Calculated properties

[r²SCAN+rVV10] Zn2NF (Pmc2_1, #26): volume = 12.8 Å³ per atom
[DFT-r2SCAN] RhZn2 (I4/mmm, #139): volume = 13.5 Å³ per atom
[DFT-r2SCAN] ScBC (P-6m2, #187): volume = 8.9 Å³ per atom
[DFT-r2SCAN] Mg2Pt (I4/mcm, #140): volume = 18.7 Å³ per atom
[rev-vdW-DF2] KCu2S2 (Pnnm, #58): volume = 22.9 Å³ per atom
[DFT-r2SCAN] YSc6Os3 (P4/mmm, #123): volume = 21.3 Å³ per atom
[r²SCAN+rVV10] α-SnS (Pnma, #62): volume = 24.6 Å³ per atom [experimental value: volume 24.54 Å³/atom (diffraction)]
[DFT-r2SCAN] BaAlSn (P-6m2, #187): volume = 32.6 Å³ per atom
[DFT-r2SCAN] cubic TlCdF3: volume = 17.1 Å³ per atom
[DFT-r2SCAN] CaGeSe2 (P2_1/m, #11): volume = 29.6 Å³ per atom
[DFT-PBEsol] 4Hb-TaSe2: volume = 21.1 Å³ per atom [experimental value: volume 21.67 Å³/atom (diffraction)]
[DFT-r2SCAN] PdH (P6_3/mmc, #194): volume = 8.6 Å³ per atom [experimental value: PdH (Fm-3m): volume 8.52 Å³/atom (diffraction)]
[r²SCAN+rVV10] KMn2AuP2 (I4mm): volume = 21.6 Å³ per atom
[DFT-r2SCAN] Li3CaCu2 (P6/mmm, #191): volume = 17.9 Å³ per atom
[r²SCAN+rVV10] LiLaGeS4 (Ama2): volume = 22.3 Å³ per atom
[DFT-r2SCAN] TlAsTe2 (P2_1, #4): volume = 33.6 Å³ per atom
[optB86b-vdW] NaPa3O8 (C2/m, #12): volume = 13.1 Å³ per atom
[DFT-r2SCAN] Li5NdB16O28 (P1, #1): volume = 9.6 Å³ per atom
[r²SCAN+rVV10] Cs2SbBr4 (I4/mmm, #139): volume = 42.2 Å³ per atom
[r²SCAN+rVV10] Li2SiAs2 (I-42d, #122): volume = 19.5 Å³ per atom
[DFT-r2SCAN] MgTi2CN2 (P63/mmc): volume = 10.0 Å³ per atom
[DFT-r2SCAN] Ti2TaSi (I-4): volume = 16.3 Å³ per atom
[DFT-r2SCAN] NaC8 (P6/mmm, #191): volume = 10.7 Å³ per atom
[DFT-r2SCAN] NaNbMoO6 (Pc, #7): volume = 12.8 Å³ per atom
[r²SCAN+rVV10] Ba3MoO3N2 (Fmm2): volume = 18.1 Å³ per atom
[DFT-PBE] LiHf2N3 (Cmcm, #63): volume = 13.5 Å³ per atom
[DFT-r2SCAN] LaIrSbO (P4/nmm, #129): volume = 20.1 Å³ per atom
[DFT-r2SCAN] SrPd2Sb2 (P4/nmm, #129): volume = 23.5 Å³ per atom
[DFT-r2SCAN] Mg6NiGe2H6 (P-3m1): volume = 12.9 Å³ per atom
[DFT-r2SCAN] KNbO2(OH)2 (Ama2, #40): volume = 10.9 Å³ per atom
[r²SCAN+rVV10] La4H9 (P4/mmm): volume = 13.7 Å³ per atom
[r²SCANh] Sr2TiGeO6 (Fm-3m): volume = 11.3 Å³ per atom